First-principles data

PBEsol gives Ba2RuN2 (I4/mmm) (remark: without LO-TO splitting) a highest Γ-point phonon frequency of 836 cm^-1.
PBEsol gives monoclinic ordered Sc0.5Ga0.5N (Cm, monoclinic) (uniaxial [010] strain of -2%) (remark: without LO-TO splitting) a highest Γ-point phonon frequency of 704 cm^-1.
PET-OMat-S (machine-learned potential) predicts that R-niobium(V) oxide (-3% strain along [001], no Poisson relaxation) (remark: without LO-TO splitting) has a highest Γ-point phonon frequency of 801 cm^-1. Experimentally, unstrained Nb2O5 (N, C2/m) has a highest zone-centre phonon of 995 cm⁻¹ (298 K).
r2SCAN gives hexagonal Ag5Pd (P-62m, hexagonal) (remark: without LO-TO splitting) a highest Γ-point phonon frequency of 173 cm^-1.
GFN1-xTB (tight binding) gives trigonal ordered GaP0.5As0.25Sb0.25 (P3m1, trigonal) (remark: without LO-TO splitting) a highest Γ-point phonon frequency of 333 cm^-1.
r2SCAN+rVV10 predicts that trigonal ordered Ti0.5Hf0.5S0.5Se1.5 (P3m1, trigonal) (remark: without LO-TO splitting) has a highest Γ-point phonon frequency of 323 cm^-1.
rVV10 gives orthorhombic PtTe5 (Cmmm, orthorhombic) (at 3 GPa) (remark: without LO-TO splitting) a highest Γ-point phonon frequency of 151 cm^-1.
MACE-MPA-0 (machine-learned potential) gives hexagonal BeZn2SeTe2 (P63mc, hexagonal) (keeping the BeZn2STe2 lattice) (remark: without LO-TO splitting) a highest Γ-point phonon frequency of 505 cm^-1.
HSE12s gives trigonal dihafnium nitride (P-3m1, trigonal) (remark: without LO-TO splitting) a highest Γ-point phonon frequency of 517 cm^-1.
CHGNet 0.3.0 (machine-learned potential) predicts that Ca2CuO3 (Immm) (+2% biaxial strain in the (100) plane) (remark: without LO-TO splitting) has a highest Γ-point phonon frequency of 504 cm^-1. As measured, unstrained Ca2CuO3 (Immm) has a highest zone-centre phonon of 670 cm⁻¹ (powder, FTIR transmission).
r2SCAN gives orthorhombic Mg2Pd2Ga (Immm, orthorhombic) (remark: without LO-TO splitting) a highest Γ-point phonon frequency of 290 cm^-1.
PET-OMat-S (machine-learned potential) gives YInSc2Te2 (P4mm) (remark: without LO-TO splitting) a highest Γ-point phonon frequency of 246 cm^-1.
PBEsol+U predicts that tetragonal zinc aluminum selenide (P-42m, tetragonal) (remark: without LO-TO splitting) has a highest Γ-point phonon frequency of 403 cm^-1.
PET-OMAD-S (machine-learned potential) predicts that monoclinic In2BiSbSe4 (P2/m, monoclinic) (under biaxial strain of -1.6% in the (001) plane) (remark: without LO-TO splitting) has a highest Γ-point phonon frequency of 153 cm^-1.
HSE06 predicts that C38-type manganese aluminum germanide (remark: doubtful; without LO-TO splitting) has a highest Γ-point phonon frequency of 325 cm^-1.
PBEsol predicts that rhombohedral CsRb2InI6 (R3, rhombohedral) (remark: without LO-TO splitting) has a highest Γ-point phonon frequency of 131 cm^-1.
PBEsol predicts that CdZn2SSe2 (Cm) (+3% uniaxial strain along [100], other dimensions held) (remark: without LO-TO splitting) has a highest Γ-point phonon frequency of 280 cm^-1.
PBEsol predicts that trigonal Be3Hg2ZnS6 (P3m1, trigonal) (under biaxial strain of -2.4% in the (0001) plane) (remark: without LO-TO splitting) has a highest Γ-point phonon frequency of 645 cm^-1.
r2SCAN gives RbNa2BiBr6 (R3) (remark: without LO-TO splitting) a highest Γ-point phonon frequency of 167 cm^-1.
rVV10 gives monoclinic SbOCl2Br (C2/m, monoclinic) (remark: without LO-TO splitting) a highest Γ-point phonon frequency of 670 cm^-1.
r2SCAN predicts that triclinic ordered ZnSn0.5Si0.5Sb0.5As1.5 (P1, triclinic) (remark: without LO-TO splitting) has a highest Γ-point phonon frequency of 369 cm^-1.
PBEsol predicts that AgHg2BSe4 (I-4) (+1.6% biaxial strain in the (001) plane, other dimensions held) (remark: without LO-TO splitting) has a highest Γ-point phonon frequency of 518 cm^-1.
LDA predicts that monoclinic ScSb2Se2S2Br (C2/m, monoclinic) (remark: without LO-TO splitting) has a highest Γ-point phonon frequency of 293 cm^-1.
r2SCAN predicts that cubic Ba4O3 (P-43m, cubic) (remark: without LO-TO splitting) has a highest Γ-point phonon frequency of 327 cm^-1.